How well do first-principles methods describe Th2Hg (I4/mcm)?

Volume: calculated: r2SCAN+rVV10 29.3 Å³/atom; DFT (PBE) 29.79 Å³/atom; r2SCAN meta-GGA 29.62 Å³/atom | experiment: 29.13 Å³/atom (diffraction)